Computed values

monoclinic ScGaAl2N4 in Cm, -3% uniaxial strain along [001] / PBEsol / atomic volume 11 Å³/atom
ScPt5S in P4/mmm / HSE06 / DOS within ~0.2 eV of EF 0.315 states/eV per atom
rhombohedral Ga5P2As2Sb in R3m, +1% biaxial strain in the (10-10) plane / PBEsol0+SOC / calculated band gap Eg 0.9 eV
rhombohedral LaLiSTe in R-3m, -0.75% biaxial strain in the (10-10) plane / SevenNet-0 (machine-learned potential) (remark: without LO-TO splitting) / highest Γ-point phonon frequency 280 1/cm
cubic TaMnIrAl in F-43m, +1.5% uniaxial strain along [111] / LAK / strain energy 3.554 meV per atom / uniaxial stress σ (positive in tension) 5.308 GPa
tetragonal LuScAs2O8 in I-4m2, +3% shear strain between [001] and [100] / optB88-vdW / strain energy 3.065 meV per atom / shear stress component 2.193 GPa
MgTaN2 in P4/mmm / r2SCAN / enthalpy of formation -1.3 eV per atom
rhombohedral potassium nitrate in R32 / HSE06 / calculated smallest direct gap 5.373 eV
hexagonal Ni3Sb in P63/mmc / r2SCAN / DOS within ~0.2 eV of EF 0.747 states/eV per atom
rhombohedral La2CoSn in R3m / r2SCAN / DOS within ~0.2 eV of EF 0.899 states/eV per atom / mean carrier speed at the Fermi energy 2.344 10⁵ m/s
Ba2GaVO6 in Fm-3m, on the lattice of Ba2GaTaO6 / r2SCAN0+SOC / calculated band gap Eg 3.7 eV
rhombohedral KLi2AsBr6 in R-3 / PET-OMat-S (machine-learned potential) / enthalpy of formation -1.3 eV per atom
Cd5S2Se2Te in R3m / HSE06 / atomic volume 29 Å³/atom
tetragonal HfTiTaN3 in I4mm / r2SCAN+SOC / DOS within ~0.2 eV of EF 0.331 states/eV per atom
tetragonal MgLa2Zn3Al4 in P-4m2 / r2SCAN / enthalpy of formation -0.4 eV per atom
trigonal GaAl2PSb2 in P3m1 / PBEsol / enthalpy of formation -0.1 eV per atom
orthorhombic TiRh5 in Cmmm, +2% uniaxial strain along [001] / PBEsol (remark: without LO-TO splitting) / highest Γ-point phonon frequency 260 1/cm
AgNi2Ga in P4/mmm / WC / DOS within ~0.2 eV of EF 0.321 states/eV per atom
trigonal Co5Pd in P-3m1 / PBEsol / net magnetic moment μ 1.4 μB per atom
Y2Au2Zn in Cmmm / WC / calculated band gap Eg 0.0 eV
cubic Nb6PtAl in Pm-3 / PBEsol (remark: without LO-TO splitting) / highest Γ-point phonon frequency 299 1/cm
orthorhombic Nb3B4 in Immm / PBEsol (remark: without LO-TO splitting) / highest Γ-point phonon frequency 760 1/cm
trigonal FrK2F3 in P-3m1 / DD-RSH-CAM / calculated smallest direct gap 11.02 eV
Mo3Si2 in P4/mbm / rMS-RPBEl / atomic volume 14 Å³/atom
Hf2CuPd in Fm-3m / PBEsol / DOS within ~0.2 eV of EF 0.995 states/eV per atom / mean carrier speed at the Fermi energy 3.831 10⁵ m/s
scheelite-type BaWO4 in I41/a, +3% biaxial strain in the (001) plane / HSE06 / calculated band gap Eg 6.3 eV
monoclinic K6Hg3O in C2/m / PBEsol / atomic volume 36 Å³/atom
rhombohedral Ca2AuZn3 in R-3m / rVV10 / DOS within ~0.2 eV of EF 0.550 states/eV per atom
rock-salt gallium(II) telluride, -3% uniaxial strain along [111], other dimensions held / HISS+SOC (remark: without LO-TO splitting) / highest Γ-point phonon frequency 82 1/cm [expt.: unstrained GaTe (monoclinic, C2/m): highest zone-centre phonon = 283.8 cm⁻¹ (angle-resolved polarized Raman)]
rhombohedral ScZnGa2 in R-3m / PBEsol / Debye temperature (elastic) 351.5 K
hexagonal scandium monoselenide in P-6m2 / vdW-DF-cx / atomic volume 20 Å³/atom [expt.: ScSe (Fm-3m): volume = 20.09 Å³/atom (diffraction)]
Sr4Ir4TlCdSi2 in I4mm / PET-OMat-S (machine-learned potential) / atomic volume 25 Å³/atom